DFT results

| Formula | Symmetry | Case | Method | Remark | Result | lab value |
|---|---|---|---|---|---|---|
| wurtzite ZnO | P6_3mc | uniaxial strain ∥ [1-100]: +2% | DFT (LDA) | - | V/N 11.4 Å³/atom | unstrained ZnO (P63mc): volume = 11.80 Å³/atom (diffraction) |
| NiAl | Amm2 | Amm2 symmetry before relaxation | DFT-PBE | - | average DOS within approximately ±0.2 eV of the Fermi level 0.499 states/eV per atom | - |
| TaWCr2P4 | Amm2 | at 9 GPa | rev-vdW-DF2 | - | V/N 13.2 Å³/atom | - |
| HgZnSe2 | P3m1 | - | DFT (LDA) | - | V/N 24.8 Å³/atom | - |
| Si-III | - | - | DFT-PBEsol | - | aggregate shear-wave velocity VS 4.836 km s⁻¹; Debye temperature (elastic) 608.0 K | Debye temperature = 517 K (polycrystal, calorimetric, low-temperature heat capacity); Si (Fd-3m): transverse speed of sound = 5.34 km/s |
| GeGa2Te4 | I-4m2 | - | DFT-PBEsol | - | crystallographic density Dx 6.464 g/cm3; avg. NN distance rNN 2.782 Å; cell length a 5.748 Å; c-axis length 11.23 Å; Ga-site bond length averaged over the 6 nearest neighbours 2.840 Å | - |
| Cs2O | R-3m | - | GLLB-SC | doubtful | directionally averaged hole effective mass (harmonic mean) 3.477 m_e | - |
| Y2ScAlO6 | P-6m2 | 6 GPa | DFT-PBEsol | without LO-TO splitting | top zone-centre optical mode 859 cm-1 | - |
| CdHgZnS3 | P3m1 | +1% biaxial strain parallel to (0001) | PBE0@PBE | - | computed bandgap 2.07 eV | - |
| CSiO4 | R-3m | - | DFT-PBEsol | - | computed Eg^dir 5.749 eV | - |
| KAsGeO | R3m | - | MACE-MPA-0 (machine-learned potential) | doubtful: it relaxed to a cell whose proportions differ from the given one's by over 8% | V/N 35.6 Å³/atom | - |
| ZrGeSi2O8 | C2 | C2 site ordering, fraction of unlike pairs = 100% | MACE-MPA-0+D3(BJ) (machine-learned potential) | - | V/N 15.3 Å³/atom | - |